Within r2SCAN, RbAsF6 (R-3, #148) (remark: without LO-TO splitting) is found to have an ω_max(Γ) of 677 cm^-1.
Within PBEsol, Zr4CAs4 (I4/mmm, #139) (under biaxial strain of +4.5% in the (001) plane) is found to have a cell length a of 4.848 angstrom, a lattice parameter c of 20.35 angstrom, a crystal density of 4.698 g/cm³, a mean nearest-neighbour distance of 2.542 angstrom, a shortest Zr–X distance (X in the first shell) of 2.424 angstrom and a maximum first-shell Zr–neighbour separation r_max of 2.605 angstrom.
Within WC, CuCdC2O6 (R-3, #148) is found to have a calculated band gap of 0.00 eV.
Within HSE06@PBE, rock-salt MgSe (Fm-3m, #225) (under biaxial strain of +1.2% in the (111) plane) is found to have a calculated lowest direct band-gap energy E_dir of 3.354 eV. In experiments on unstrained MgSe (zincblende, F-43m), the band gap is 4.0 eV.
Within r2SCAN, In2AlAs2Sb (P3m1, #156) (remark: without LO-TO splitting) is found to have an ω_max(Γ) of 349 cm^-1.
Within r2SCAN, HfWTi3C5 (R3m, #160) is found to have an electronic DOS in a window of about ±0.2 eV centered on the Fermi energy of 0.204 states/eV per atom.
half-Heusler YPtSb was studied in LDA (remark: without LO-TO splitting), where its ω_max(Γ) equals 191 cm^-1.
GeNbCSn (Pmm2, #25) was studied in PBE, where its atomic volume equals 20.8 Å^3/atom.
HfNbTi2O8 (Pmmm, #47) (under biaxial strain of +1% in the (001) plane) was studied in r2SCAN, where its atomic volume equals 11.5 Å^3/atom.
Hf3N4 (I-43d, #220) was studied in PBEsol, where its static relative permittivity equals 14.3. Measurements on Hf3N4 (amorphous) find a static permittivity of 30 (film, grown by atomic layer deposition).
Within LDA, delafossite CuInO2 (R-3m, #166) (remark: without LO-TO splitting) is found to have an ω_max(Γ) of 675 cm^-1. As measured, it has a highest zone-centre phonon of 678 cm⁻¹ (3-layer polytype, powder, Raman).
Within PBE, Pd3NiGe2Si2 (Pm, #6) ((001) in-plane biaxial strain of +2%, no out-of-plane cell relaxation) is found to have an electronic DOS in a window of about ±0.2 eV centered on the Fermi energy of 0.266 states/eV per atom, an energy difference ΔE with respect to the unstrained lattice of 10.69 meV atom⁻¹ and an average of the two in-plane principal stresses (tension taken as positive) of 5.297 GPa.
ordered AlP0.2As0.8 (R3m, #160) was studied in PBEsol, where its calculated band gap equals 1.27 eV.
Ta2Br (C2/m, #12) was studied in SevenNet-l3i5 (machine-learned potential), where its G_VRH equals 20.27 GPa, its Hill-averaged Young's modulus equals 58.06 GPa, its Hill-averaged Poisson ratio equals 0.432, its longitudinal sound speed in the polycrystalline material equals 3.686 km s⁻¹, its transverse acoustic velocity v_T in polycrystalline form equals 1.274 km s⁻¹ and its Θ_D (elastic) equals 160.0 K.
Within PBE, SnSi7 (Pmm2) (on the lattice of GeSi7) is found to have a lowest zone-centre optic mode frequency (negative when imaginary) of 66.18 cm^-1.
Within PBE0, O1-NiO2 (P-3m1) (+1% biaxial strain in the (0001) plane) is found to have a calculated lowest direct band-gap energy E_dir of 3.031 eV.
Within HSE06@PBE, AlInO3 (R3c) is found to have a calculated lowest direct band-gap energy E_dir of 4.278 eV.
Within SevenNet-l3i5 (machine-learned potential), ordered Mg0.5Cd0.5Te (P-4m2, #115) (+2.4% uniaxial strain parallel to [001]) (remark: without LO-TO splitting) is found to have an ω_max(Γ) of 227 cm^-1.
Within PBE, GdVO4 (I41/amd, #141) is found to have an atomic volume of 14.1 Å^3/atom. Experiment gives it a volume of 13.86 Å³/atom (293 K, diffraction).
Within MACE-MPA-0 (machine-learned potential), ordered Ge0.4Si0.6 (R3m, #160) (under biaxial strain of +1.2% in the (0001) plane) is found to have an energy difference ΔE with respect to the unstrained lattice of 3.416 meV atom⁻¹ and an average of the two in-plane principal stresses (tension taken as positive) of 2.071 GPa.
Within PET-OMat-S (machine-learned potential), MoFe2B4 (Immm, #71) (-0.5% uniaxial strain parallel to [010]) is found to have an atomic volume of 8.3 Å^3/atom. Experimentally, unstrained MoFe2B4 (Immm) has a volume of 8.47 Å³/atom (diffraction).
CuCo4AlSe8 (F-43m) (-1% uniaxial strain along [111]) was studied in MACE-MPA-0 (machine-learned potential), where its energy difference ΔE with respect to the unstrained lattice equals 0.659 meV atom⁻¹ and its uniaxial stress σ (positive in tension) equals -1.134 GPa.
Within rev-vdW-DF2, moschelite (HgI) (I4/mmm, #139) (under 3 GPa) is found to have an atomic volume of 31.7 Å^3/atom. When HgI (I4/mmm) at ambient pressure is measured, the volume is 34.92 Å³/atom (150 K, diffraction).
Within PBEsol, TlGeI3 (P21/m, #11) is found to have an atomic volume of 37.9 Å^3/atom.